1. Ti₃ZnN₂(101̄2) surface [No. 194]: r2SCAN surface energy 1.98 J/m²
2. Bi₃YTe₆ [No. 160]: r2SCAN+rVV10 free path beyond which half of the heat is carried at 300 K by the Boltzmann equation in r2SCAN 22.8 nm, mean lattice thermal conductivity with one isotope of each element at 300 K by the Boltzmann equation in r2SCAN 1.45 W/(m K), share of the heat-carrying phonons' scattering that is by four-phonon collisions at 300 K by the Boltzmann equation in r2SCAN 7.5 %
3. ZnNi₂Ca₂ [No. 71]: r2SCAN volume 18.9 Å³ per atom
4. Hf5O2N5 [C2/m]: r2SCAN bulk modulus 255 GPa
5. Sr₆MgZrB₆O₁₈ [No. 148]: r2SCAN volume 12.2 Å³ per atom
6. FeCd₂SbO₆ [No. 146]: r2SCAN shear modulus 51 GPa, Young's modulus 138 GPa
7. GaCu₃ [No. 194]: phonons alone in r2SCAN, at 300 K mean free path of electrons at 300 K in r2SCAN 17.0 nm
8. GaTiCo₂ [No. 225]: r2SCAN formation energy -0.51 eV per atom [experiment: formation enthalpy = -216.8 kJ/mol (powder, 298 K, high-temperature direct synthesis calorimetry)]
9. AuCuTeSe₃ [No. 11]: r2SCAN free path beyond which half of the heat is carried at 300 K by the Boltzmann equation in r2SCAN 51.8 nm, share of the heat-carrying phonons' scattering that is by four-phonon collisions at 300 K by the Boltzmann equation in r2SCAN 8.5 %, share of the lattice thermal conductivity in r2SCAN at 300 K that is left in grains of 50 nm 50.3 %
10. Cd₂MgTe₃(010) surface [No. 44]: r2SCAN+rVV10 ionization potential 5.84 eV
11. Al₂MgTe₄ [No. 82]: r2SCAN+rVV10 shear modulus 17 GPa, Young's modulus 44 GPa
12. rock-salt baria: r2SCAN0 net magnetic moment 0.00 μB per atom
13. ilmenite NaSbO3 [R-3]: r2SCAN lattice thermal conductivity in its best direction at 300 K by the Boltzmann equation in r2SCAN 12.01 W/(m K)
14. Al₄Ru₃Ni [No. 47]: r2SCAN formation energy -0.76 eV per atom
15. W₃ZnK₄O₁₂ [No. 2]: r2SCAN density 4.53 g/cm³, energy above competing phases 7 meV/atom, cohesive energy 5.45 eV/atom
16. Cs₂SiSe₄(010) surface [No. 12]: r2SCAN+rVV10 surface energy 0.22 J/m²